Simulation summary

Ag9Au (P4/mmm) by r2SCAN+SOC -> atomic volume 17.3 Å³/atom
BaAu2 (P6/mmm) by rMS-RPBEl -> atomic volume 28.7 Å³/atom; vs measured: volume 27.44 Å³/atom (diffraction)
La3SbAs2 (Immm) by r2SCAN -> atomic volume 31.6 Å³/atom
GaPbIO6 (P312) by MACE-MPA-0 (machine-learned potential) -> atomic volume 14.6 Å³/atom